Computed values

Task: estimate the rVV10 result for a substitutional Bi impurity at the Ge site (Bi_{Ge}) (site 1 of 2) in Ge₂SbAuTe₅ (space group P3m1, trigonal) (1 out of 8).
Answer: D(E) averaged from about 0.4 eV below to about 0.4 eV above EF 0.501 states/eV per atom

Q: What does PBEsol give for GaVC2 (space group P3m1)?
A: The single-crystal elastic constant C33 is 109.7 GPa and the single-crystal elastic constant C44 is 33.15 GPa.

Q: What does PET-OMat-S (machine-learned potential) give for Mg2NiZnSn2 (space group R3m)?
A: The G_VRH is 28.23 GPa, the E_Hill is 72.85 GPa, the single-crystal elastic constant C11 is 97.21 GPa, the single-crystal elastic constant C12 is 40.03 GPa, the single-crystal elastic constant C13 is 37.65 GPa and the single-crystal elastic constant C33 is 96.69 GPa.

Task: estimate the PBE result for a neutral Mo monovacancy (V_{Mo}) in C14 Be₂Mo (space group P6₃/mmc, hexagonal) (simulation box of 36 atoms).
Answer: D(E) averaged from about 0.4 eV below to about 0.4 eV above EF 0.311 states/eV per atom

Task: estimate the MACE-MPA-0 (machine-learned potential) result for NiCu₄ (001) (space group C2/m, monoclinic) (10.9 Å thick).
Answer: surface energy γ 1.51 J/m^2

Q: What does r2SCAN give for a substitutional B impurity at the C site (B_{C}) in monoclinic soda ash (doped with 25% boron)?
A: The net μ_spin per cell is 1 Bohr magnetons and the maximum atom-resolved spin moment is 0.235 Bohr magnetons.

Q: What does LDA give for a neutral Nb self-interstitial (Nbᵢ) in Nb₃S₄ (space group P6₃/m, hexagonal) (Nb-rich limit, 28-atom supercell) (remark: doubtful: it includes the strain energy of another functional's geometry)?
A: The E_f is 1.83 eV.

Task: estimate the HSE06+D3(BJ) result for Al3PAs2 (space group P3m1).
Answer: theoretical largest energy gap near the Fermi level 2.093 eV and theoretical energy of the lowest unoccupied state relative to the highest occupied state 2.093 eV

Task: estimate the r2SCAN result for a substitutional Te impurity at the Sb site (Te_{Sb}) in ordered In₀.₅Al₀.₅As₀.₅Sb₀.₅ (space group P3m1, trigonal) (1 out of 9) (remark: doubtful: it includes the strain energy of another functional's geometry).
Answer: substitutional energy 0.13 eV

Task: estimate the HSE06@PBE result for a sheet of In2Ga2Se3Te (space group Pm) (2 layers) (remark: doubtful).
Answer: E_vac − E_CBM 3.99 eV

Q: What does WC give for B1 lanthanum monotelluride (110) (13.6 Å thick) (remark: doubtful: it includes the strain energy of another functional's geometry)?
A: The surface energy γ is 0.79 J/m^2.

Task: estimate the SevenNet-l3i5 (machine-learned potential) result for Th₂CeO₆ (space group Immm, orthorhombic).
Answer: E_f -3.75 eV/atom

Task: estimate the vdW-DF2 result for the (010) surface of SnGeS2 (space group Cm) (5.9 Å film).
Answer: E_vac − E_CBM 4.09 eV

Task: estimate the PBE result for a substitutional Mo impurity at the Fe site (Mo_{Fe}) in Fe₂Ni (space group I4/mmm, tetragonal) (doped at 1 in 18, biaxially strained by -2% in the (001) plane) (remark: doubtful).
Answer: a-axis lattice constant 2.439 Å, c lattice constant 11.37 Å, mean dopant–neighbour distance over the 12 closest atoms 2.551 Å and volumetric strain based on volume per atom 0.630 %

Task: estimate the PBEsol result for a thin (0001)-oriented layer of tantalum disilicide (t ≈ 11 Å, outermost Ta atoms replaced with Mo).
Answer: D(E) averaged from about 0.2 eV below to about 0.2 eV above EF 0.574 states/eV per atom

Q: What does Stillinger-Weber (force field) give for Hg₂ZnSeTe₂ (space group Imm2, orthorhombic)?
A: The wavenumber of the lowest-lying optical phonon at the Brillouin zone centre (negative if imaginary) is 47.40 cm⁻¹.

Task: estimate the PBEsol result for β-germanium(IV) nitride (0001) (space group P6₃/m, hexagonal) (4.6 Å thick).
Answer: E_vac − E_CBM 5.67 eV

Task: estimate the PET-OMat-S (machine-learned potential) result for LuLaTe₆ (space group Amm2, orthorhombic) (remark: doubtful: it includes the strain energy of another functional's geometry).
Answer: E_f -0.92 eV/atom

Task: estimate the PBEsol result for ordered YSc₀.₅In₀.₅N₂ (112̄0) (space group R3̄m, rhombohedral) (6.7 Å thick).
Answer: ionization potential 3.31 eV

Task: estimate the r2SCAN result for Cu₃Al (space group Pmmn, orthorhombic).
Answer: E_f -0.20 eV/atom
When Cu3Al (phase not stated) is measured, the formation enthalpy is -16.8 kcal/mol (298 K).

Task: estimate the r²SCAN+rVV10 result for a two-dimensional crystal of TiSnSSe₃ (space group Pm, monoclinic) (1L nanosheet) (remark: doubtful).
Answer: E_vac − EF 5.96 eV

Q: What does PBE give for NaLiSe (110) (space group F4̄3m, cubic) (4.6 Å thick) (remark: doubtful: the cells may differ in a second way, such as a distortion that only some of them made, so their differences needn't come from the stated change)?
A: The ionization potential is 4.31 eV.

Task: estimate the LDA result for MnBi₂S₄ (space group R3̄m, rhombohedral) (remark: doubtful: it includes the strain energy of another functional's geometry).
Answer: E_f -0.41 eV/atom

Task: estimate the LDA result for the (001) surface of LiAlO2 (space group P41212) (4.7 Å film).
Answer: ionization potential 6.40 eV

Task: estimate the PBEsol+D3(BJ) result for zinc-blende cadmium selenide (110) (space group F4̄3m, cubic) (4.3 Å thick).
Answer: E_vac − E_CBM 3.82 eV
In experiments on CdSe (hexagonal, P63mc), the electron affinity is 4.95 eV.

Task: estimate the PBE result for Mn₅O₈ (space group C2/m, monoclinic) (remark: doubtful: this method may have relaxed the cell to another structure than the given one).
Answer: a-axis lattice constant 9.832 Å, unit-cell parameter b 5.732 Å and c lattice constant 4.920 Å
Measurements on it find a = 10.34, b = 5.72, c = 4.85 Å (powder X-ray diffraction, on the paper's own axes).

Q: What does PBEsol give for AlGa3As2P2 (space group Cmm2) (remark: doubtful)?
A: The static dielectric constant κ is 13.2.

Q: What does PET-OMAD-S (machine-learned potential) give for GaAl₂As₃ (100) (space group Imm2, orthorhombic) (4.1 Å thick)?
A: The surface energy γ is 0.64 J/m^2.

Q: What does LDA give for ordered Ga₀.₂Al₀.₈As (112̄0) (space group R3m, rhombohedral) (4.1 Å thick)?
A: The E_vac − E_CBM is 3.79 eV.

Q: What does PBE0@PBE give for ordered Ge₀.₅Si₀.₅O₂ (010) (space group Cmmm, orthorhombic) (9.3 Å thick)?
A: The theoretical direct gap Eg,dir is 4.529 eV.

Task: estimate the PBE result for a two-dimensional crystal of ordered HfSe₀.₅S₀.₅Te.
Answer: a-axis lattice constant 3.826 Å, nearest-neighbor distance averaged over all atoms 2.684 Å, geometric thickness (center to center of the outermost atoms) 3.393 Å, average distance from Se to its 3 nearest neighbors 2.680 Å and average distance from S to its 3 nearest neighbors 2.539 Å

Task: estimate the r2SCAN result for a substitutional Sr impurity at the La site (Sr_{La}) in LaPd₂Sb₂ (space group P4/nmm, tetragonal) (1 out of 6) (remark: doubtful: it includes the strain energy of another functional's geometry).
Answer: substitutional energy 0.64 eV